DFT results

## MoSeTe, atomically thin sheet, biaxial strain ε∥ = +3%
r²SCAN results
theoretical band gap: 1.10 eV

## ordered In₀.₅Al₀.₅Se in Cm, No. 8, -2% [100] uniaxial strain
GGA-PBE results
theoretical band gap: 1.24 eV

## α-quartz silica in P3₂21, No. 154
GGA-PBE results
theoretical band gap: 5.61 eV
measured: band gap 9.0 eV (quartz, approximate)

## ruthenium monosilicide in F-43m, No. 216
GGA-PBEsol results
theoretical band gap: 0.31 eV
measured: RuSi (P213): band gap 0.26 eV (electrical transport)

## Cd₃HgS₂Se₂ in Pmm2, No. 25
PBE+D3(BJ) results
theoretical band gap: 0.36 eV

## strontium titanium zirconium oxide Sr₂TiZrO₆ in I4/m, No. 87
PBE0 results
theoretical band gap: 4.81 eV

## ordered MoS₁.₂₅Se₀.₇₅ in Pm, No. 6, under biaxial strain of -2.4% in the (001) plane, other dimensions fixed
GGA-PBEsol results
theoretical band gap: 0.70 eV

## ordered Si₀.₅Ge₀.₅ in Ama2, No. 40, +1.6% [100] uniaxial strain
GW (G0W0 from PBEsol) results
theoretical band gap: 0.68 eV
measured: Si0.5Ge0.5 (alloy, amorphous): optical gap 1.45 eV (film, hydrogenated a-Si,Ge:H, about 50 at.% Ge, glow discharge, Tauc plot)